First-principles data

* MgO (F-43m): r²SCAN mean atomic volume 12 Å³/atom [measured: MgO (Fm-3m): volume 9.34 Å³/atom (296 K, diffraction)]
* cubic VNb2Ti (F-43m): MACE-MPA-0 (machine-learned potential) mean atomic volume 17 Å³/atom